orthorhombic CoMn2Sn (Imm2)
functional: r²SCAN
energy of formation: -0.03 eV per atom

calcium metagermanate garnet
functional: HSE
energy of formation: -2.39 eV per atom
experimental value: CaGeO3 (triclinic, P-1): formation enthalpy = -1285.3 kJ/mol (298 K)

Y3MgZn4 (R-3m)
functional: r2SCAN+rVV10
energy of formation: -0.34 eV per atom

tetragonal dysprosium orthoarsenate (I41/amd)
functional: r²SCAN
energy of formation: -2.65 eV per atom

tetragonal BaCa3O12Ti4 (P4/mmm)
functional: r2SCAN+U
energy of formation: -3.39 eV per atom

orthorhombic CaCuSi2 (Cmcm)
functional: r²SCAN
energy of formation: -0.42 eV per atom

monoclinic CLaO (C2/m)
functional: r²SCAN
energy of formation: -2.13 eV per atom
experimental value: formation enthalpy = -1339 kJ/mol for La2O2C2 (CO equilibrium pressure over La2O3 + C)

V10BeSi2C3 (Cmmm), no spin
functional: r²SCAN
energy of formation: -0.55 eV per atom

triclinic Ba15HfO48Ti12Zr4 (P1)
functional: r²SCAN
energy of formation: -3.42 eV per atom

orthorhombic CuLa3Pt2 (Cmcm)
functional: r2SCAN+rVV10
energy of formation: -0.88 eV per atom

tetragonal Au3Pd4Zn (I4/mmm)
functional: r²SCAN
energy of formation: -0.23 eV per atom

wolframite-type MgMoO4 (P2/c)
functional: r²SCAN
energy of formation: -2.48 eV per atom
experimental value: MgMoO4 (C2/m): formation enthalpy = -329.9 kcal/mol (298 K)

monoclinic H3O7UV (P21/c)
functional: r2SCAN+rVV10
energy of formation: -2.20 eV per atom

rhombohedral Bi2Se6Sr3 (R-3m)
functional: r²SCAN
energy of formation: -1.47 eV per atom

triclinic Ge4OSi28Ti32 (P1), spin polarization neglected
functional: r²SCAN
energy of formation: -0.78 eV per atom

orthorhombic Dy2FeN3 (Immm)
functional: r²SCAN
energy of formation: -1.43 eV per atom

rhombohedral IrLa2Ni3 (R-3m)
functional: r²SCAN
energy of formation: -0.42 eV per atom

tetragonal CuGaHg2Se4 (I-4)
functional: r²SCAN
energy of formation: -0.41 eV per atom

trigonal Li2O9Zr4 (P-3c1)
functional: HSE
energy of formation: -3.23 eV per atom

hexagonal B6NbSc2 (P6/mmm)
functional: r²SCAN
energy of formation: -0.96 eV per atom

Ho2HgO4 (C2/m)
functional: r²SCAN
energy of formation: -2.93 eV per atom

quartz-type germanium oxide
functional: r2SCAN+rVV10
energy of formation: -1.80 eV per atom
experimental value: formation enthalpy = -540.1 kJ/mol (quartz form, 298 K)

Zn32Ta15AsO72 (P3)
functional: r²SCAN
energy of formation: -2.25 eV per atom

monoclinic Ba3S7Sb2 (C2/c)
functional: r2SCAN+rVV10
energy of formation: -1.47 eV per atom

CrB-type scandium monosilicide
functional: r²SCAN
energy of formation: -0.87 eV per atom

LiIn5S8 (F-43m)
functional: r²SCAN
energy of formation: -0.88 eV per atom

Nb2VC2 (C2/m)
functional: r²SCAN
energy of formation: -0.61 eV per atom

orthorhombic manganic phosphate (Pnma)
functional: r2SCAN+U
energy of formation: -2.33 eV per atom

tetragonal Ga4GeSb2Se (I-42m)
functional: r2SCAN+rVV10
energy of formation: -0.24 eV per atom

orthorhombic PtTi5 (Cmmm)
functional: r²SCAN
energy of formation: -0.38 eV per atom

Li17RhTa18O36 (P-3m1)
functional: r²SCAN
energy of formation: -2.50 eV per atom

orthorhombic O3TiTl2 (Pnma)
functional: r2SCAN+rVV10
energy of formation: -2.09 eV per atom